With HSE06@PBE, we obtain for a rhombohedral SrPbF4(11-20) slab (R-3m, No. 166) (4.1 Å thick film) a computed smallest direct gap of 6.571 eV. With r2SCAN, we obtain for cubic C (Fd-3m, No. 227) a computed smallest direct gap of 5.872 eV. In the lab, it shows a smallest direct gap of 7.02 eV (diamond, single crystal, 295 K, reflectance). Calculations on orthorhombic Ga2AlNP2 (Imm2, No. 44) with PBEsol yield a computed smallest direct gap of 0.357 eV. Calculations on a rhombohedral ordered Si0.5Ge0.25Sn0.25(11-20) slab (R3m, No. 160) (H-terminated 8.3 Å slab) with HSE06 yield a computed smallest direct gap of 1.805 eV. Calculations on boron subarsenide (B6As) with PBE yield a computed smallest direct gap of 2.761 eV. Experiment gives B6As (R-3m) a smallest direct gap of 3.46 eV (film, room-temperature spectroscopic ellipsometry). With PBE0@PBE, we obtain for a monoclinic ordered In0.2Ga0.4Al0.4As(010) slab (Cm, No. 8) (8.2 Å thick film) a computed smallest direct gap of 2.612 eV. Calculations on a scheelite-type NaReO4(001) slab (5.8 Å thick film) with HSE06@PBE yield a computed smallest direct gap of 5.413 eV. Calculations on a wolframite-type InTaO4(001) slab (7.8 Å thick film) with optB88-vdW yield a computed smallest direct gap of 2.550 eV. Calculations on a thin (110)-oriented layer of CdS (about 15 Å thick, with selenium in place of the outermost sulfur) with HSE06@PBE yield a computed smallest direct gap of 2.007 eV. With HSE06, we obtain for a two-dimensional crystal of 2H beta-GaSe (2-layer-thick film) a computed smallest direct gap of 2.426 eV. In the lab, bulk GaSe (P63/mmc) shows a smallest direct gap of 1.97 eV (powder, diffuse reflectance). With PBE, we obtain for a trigonal GaAl2As3(11-20) slab (P3m1, No. 156) (10.1 Å thick film) a computed smallest direct gap of 1.143 eV. Calculations on a trigonal In3P2As(11-20) slab (P3m1, No. 156) (8.4 Å thick film) with revTPSS yield a computed smallest direct gap of 1.280 eV. Calculations on BiSbSe2Te (R3m) with PBE+D3(BJ) yield a computed smallest direct gap of 0.338 eV. Experiment gives BiSbSe2Te (alloy, R-3m) a band gap of 0.26 eV (5 K, onset of infrared transmittance). Calculations on the (100) surface of In2GaP3 (I-4m2) (10.1 Å film) with PBEsol yield a computed smallest direct gap of 1.136 eV. Calculations on SnGeN2 (Ima2) with HSE06+D3(BJ) yield a computed smallest direct gap of 2.053 eV. With HSE06, we obtain for a (110) film of Ca2SrPBi (about 9 Å thick (on the ordered crystal's own axes), with Sb for the outermost Bi) a computed smallest direct gap of 1.339 eV. With PBE0@PBE, we obtain for an orthorhombic Lu2Se3(010) slab (Immm, No. 71) (11.0 Å thick film) a computed smallest direct gap of 3.192 eV. Calculations on a two-dimensional crystal of trigonal ordered In0.5Ga0.5S (P-3m1, No. 164) (number of layers: 1) with HSE06@PBE yield a computed smallest direct gap of 2.943 eV. Calculations on a rhombohedral Pb3CdS4(11-20) slab (R-3m, No. 166) (4.1 Å thick film) with HSE06 yield a computed smallest direct gap of 2.886 eV. Calculations on a β-Ga2O3(100) slab (18.2 Å thick film) with HSE06@PBE yield a computed smallest direct gap of 3.658 eV. In experiments on bulk Ga2O3 (β, C2/m), the smallest direct gap is 4.9 eV (ARPES). With HSE06, we obtain for the (11-20) surface of β-NaS (P63/mmc) (4.5 Å film) a computed smallest direct gap of 2.941 eV. With GLLB-SC, we obtain for a trigonal TlAlPAs(11-20) slab (P3m1, No. 156) (8.2 Å thick film) a computed smallest direct gap of 2.107 eV. With HSE06@PBE, we obtain for CdZnSSe (P3m1) a computed smallest direct gap of 1.427 eV. As measured, Cd0.5Zn0.5S0.5Se0.5 (wurtzite, P63mc) has a band gap of 2.45 eV (film, 300 K, optical transmission). Calculations on a (110) film of CdZnTe2 (about 9 Å thick, with Se for the outermost Te) with HSE06@PBE yield a computed smallest direct gap of 1.992 eV.